{"formula": "GeSi2O6", "sg": "C2", "case": "+1.2% axial strain in the [001] direction", "xc": "GGA-PBEsol", "lattice constant a [Å]": 8.628, "lattice constant b [Å]": 4.917, "lattice constant c [Å]": 5.571, "density [g/cm³]": 3.159, "mean distance to the nearest neighbour [Å]": 1.639, "shortest distance from Si to its first shell of neighbours [Å]": 1.623}
{"formula": "ordered MoS0.25Se1.5Te0.25", "sg": "Pm", "case": "+1.5% axial strain in the [010] direction", "xc": "PBE+D3(BJ)", "lattice constant a [Å]": 5.671, "lattice constant b [Å]": 3.338, "lattice constant c [Å]": 12.79, "density [g/cm³]": 6.979, "mean distance to the nearest neighbour [Å]": 2.510, "shortest distance from S to its first shell of neighbours [Å]": 2.394}
{"formula": "SnGd2Ge6", "sg": "C2/m", "xc": "PBE+U", "lattice constant a [Å]": 8.976, "lattice constant b [Å]": 8.947, "lattice constant c [Å]": 10.50, "β of the conventional cell [°]": 103.5}
{"formula": "MgSiO3", "sg": "Pbcn", "case": "(001)-plane biaxial strain: +1.2%", "xc": "LDA", "lattice constant a [Å]": 9.319, "lattice constant b [Å]": 8.724, "lattice constant c [Å]": 5.243, "density [g/cm³]": 3.129, "mean distance to the nearest neighbour [Å]": 1.698, "shortest distance from Si to its first shell of neighbours [Å]": 1.598, "measured": "MgSiO3 (Pbcn): a = 9.25, b = 8.74, c = 5.32 Å (diffraction, on the paper's own axes); unstrained MgSiO3 (protoenstatite, Pbcn): density 3.101 g/cm³ (298 K, X-ray diffraction)"}
{"formula": "cinnabar HgTe", "sg": "P3121", "case": "pressure: 3 GPa", "xc": "GGA-PBEsol", "lattice constant a [Å]": 4.368, "lattice constant c [Å]": 10.02, "density [g/cm³]": 9.880, "mean distance to the nearest neighbour [Å]": 2.737, "shortest distance from Hg to its first shell of neighbours [Å]": 2.737, "longest distance from Hg to its first shell of neighbours [Å]": 3.009, "measured": "HgTe (zincblende, F-43m) at ambient pressure: density 8.2 g/cm³"}
{"formula": "NaLiClBr", "sg": "R3m", "case": "-2.25% uniaxial strain along [0001]", "xc": "GGA-PBE", "lattice constant a [Å]": 3.975, "lattice constant c [Å]": 19.12, "density [g/cm³]": 2.767, "mean distance to the nearest neighbour [Å]": 2.736, "shortest distance from Na to its first shell of neighbours [Å]": 2.804, "longest distance from Na to its first shell of neighbours [Å]": 2.941}
{"formula": "tetragonal WSi2", "case": "+2% axial strain in the [001] direction", "xc": "GGA-PBEsol", "lattice constant a [Å]": 3.193, "lattice constant c [Å]": 7.976, "density [g/cm³]": 9.803, "mean distance to the nearest neighbour [Å]": 2.614, "shortest distance from Si to its first shell of neighbours [Å]": 2.614, "longest distance from Si to its first shell of neighbours [Å]": 2.671, "measured": "unstrained WSi2 (C11, I4/mmm): a = 3.211, c = 7.868 Å; unstrained WSi2 (I4/mmm): density 9.9 g/cm³ (300 K)"}
{"formula": "LaNd", "sg": "R-3m", "case": "(0001)-plane biaxial strain: +1.5%", "xc": "GGA-PBE", "lattice constant a [Å]": 3.737, "lattice constant c [Å]": 17.95, "density [g/cm³]": 6.496, "mean distance to the nearest neighbour [Å]": 3.689, "shortest distance from La to its first shell of neighbours [Å]": 3.689, "longest distance from La to its first shell of neighbours [Å]": 3.737}